First-principles data

Formula, Symmetry, System, Functional, Remark, Result, measured
Bi2O5Th, No. 166, -, r²SCAN, -, ΔH_f -2.29 eV atom⁻¹, -
Li2S3Si, No. 36, -, "a learned potential, on slabs that it relaxed and DFT didn't", -, "mean surface energy γ of the equilibrium morphology (slabs relaxed by ML force field, not by DFT) 0.50 J/m^2; Wulff area fraction of the main facet family from slabs relaxed with a machine-learning potential but not with DFT 38 %; equilibrium crystal shape (ECS) flatness (slabs relaxed by ML potential, not DFT) 1.27; equilibrium crystal shape (ECS) elongation from MLFF-relaxed slabs without DFT relaxation 1.26; sphericity Ψ of the Wulff construction from slabs optimized with a machine-learned interatomic potential and not with DFT 0.87", -
Si_(1−x)Ge_x (x = 28%) doped with 10^19.45 cm⁻³ Ga and grown at 700 °C, -, -, our DFT code (r²SCAN), an upper limit, decimal logarithm of the compensation charge density in cm⁻³ 12, -
Mg2HfTa6O11, P-3m1, (10-10) surface, r²SCAN, perhaps lowered by a distortion, γ_surf 1.61 J/m^2, -
BBe2HO4, No. 4, -, r²SCAN+rVV10, -, theoretical density 2.40 g/cm³; signed distance to the hull of all other phases (positive above) 16 meV per atom; cohesive energy E_c 6.03 eV atom⁻¹, "BBe2HO4 (hambergite, Pbca): density = 2.35 g/cm³ (298 K)"
Al2TeSe2, I41md, P on Se's site, "the study of a defect (r²SCAN+rVV10, against HSE06's band edges)", -, defect formation energy at mid-gap under the most favorable growth conditions 0.61 eV, -
Ba2CsSn6, No. 164, -, PBE, -, ΔH_f -0.47 eV atom⁻¹, -
AcAl2, P6/mmm, -, r²SCAN, -, ΔH_f -0.47 eV atom⁻¹, -
chalcopyrite-type LiN2P, -, (101) surface plane, r²SCAN, may be polar, γ_surf 2.41 J/m^2, -
HgWO4, C2/c, (111) surface, band alignment in G0W0 (on r²SCAN's bands), -, "quasiparticle ionisation energy (IE) from G_0W_0 8.51 eV; EA (G0W0, most stable surface) 4.47 eV", -
Cl3Hg2KO3S, No. 36, (100) surface plane, "HSE06, with the vacuum from r²SCAN+rVV10", -, IP (HSE06) 7.63 eV; HSE06 electron affinity of the most stable surface 3.57 eV, -
Hf on nitride planes Al·Al·Ga·Al·Al·Ga·Al·Al on GaN at −1% strain, -, -, our DFT code (PBE), planes in order from the GaN, carrier density per unit area 8.35 10¹²/cm²; average potential barrier height 1.16 eV; minimum rumpling of a nitride plane 0.60 Å; depth of the electron gas 14.3 Å; sub-band separation 0.326 eV, -
HfGeO4, I41/amd, -, r²SCAN, -, ΔH_f -2.81 eV atom⁻¹, -
Be3HCO3(OH), Pm, -, r²SCAN, -, clamped-ion permittivity ε_∞ computed with the r2SCAN functional 2.59, -
LuNiSn, Pnma, -, r²SCAN, -, cell volume per atom 19.2 A^3/atom, -
"GaAs with 10^18.96 zinc dopant atoms per cubic centimetre, synthesized at 900 °C with the anion share set to 0.45", -, -, VASP (PBEsol), -, base-10 logarithm of the hole concentration per cm³ 18.96; acceptor level above the valence band maximum 0.0212 eV; decimal logarithm of the compensation charge density in cm⁻³ 14.17; thermodynamic supersaturation -0.854 eV, -
Li2MgPt, No. 225, -, PBE, -, calculated energy band gap 0.00 eV, -
Al4Pa, No. 63, -, r²SCAN, -, calculated energy band gap 0.00 eV, -
LaNaSe4Si, No. 40, -, r²SCAN+rVV10, -, theoretical density 4.63 g/cm³; signed distance to the hull of all other phases (positive above) -9 meV per atom; cohesive energy E_c 4.41 eV atom⁻¹, -
"beryllium-doped BAs containing 15 mol% BP, with a dopant concentration of 10^19.2 cm⁻³, after growth in 10^−2 bar of hydrogen at 900 °C and anion share 0.5 followed by annealing at 900 °C", -, -, VASP (PBEsol with hybrid band edges), -, base-10 logarithm of the hole concentration per cm³ 19.20; acceptor level above the valence band maximum 0.0522 eV; log10 of the solubility limit in cm⁻³ 19.09; thermodynamic supersaturation 0.0530 eV, -
ClMoNbO5, No. 6, (012) surface plane, r²SCAN+rVV10, -, ionisation potential from a semi-local functional 8.27 eV; electron affinity at the semilocal level 6.12 eV, -
GaRe, No. 129, -, PBE, -, ΔH_f -0.01 eV atom⁻¹, -
ScTe2Tl, No. 164, -, r²SCAN+rVV10, -, ΔH_f -1.06 eV atom⁻¹, -
MoNi2P3, No. 187, -, r²SCAN, -, magnetization M 0.00 μ_B/atom, -
ScZrTe4, P2/m, -, r²SCAN+rVV10, -, E_exf 22.7 meV/Å^2; exfoliation energy without dispersion correction 8.1 meV/Å^2, -
CaMgNa2, No. 99, (001) surface plane, PET-MAD, -, "transition-state energy for NH3 dissociation (MLIP energies and geometries) 0.92 eV; E_ads(NH3, molecular) (MLIP energies and geometries) -0.41 eV; dissociative adsorption energy of NH3 with fragments on neighboring sites, relaxed and evaluated with a machine-learned potential -1.09 eV", -
Cs2F2I2Yb, No. 139, (101) surface plane, r²SCAN+rVV10, perhaps lowered by a distortion, γ_surf 0.28 J/m^2, -
zinc oxide, No. 160, -, HSE06, -, cell volume per atom 11.9 A^3/atom, "ZnO (P63mc): volume = 11.90 Å³/atom (298 K, diffraction)"
⅓ Br + ⅓ CN + ⅓ I on the Si face of 3C-SiC(111) at +3% strain, -, -, PBEsol, -, surface grafting energy 0.126 eV per site, -
Li2O2Sr, No. 164, -, evGW0, -, calculated energy band gap 6.41 eV, -
TlSe, Fm-3m, (100) surface, PBE, -, γ_surf 0.15 J/m^2, -
Cl4InKTl2, No. 139, "V_Cl⁰, in the chlorine-rich limit", r²SCAN+rVV10, -, E_form 3.59 eV, -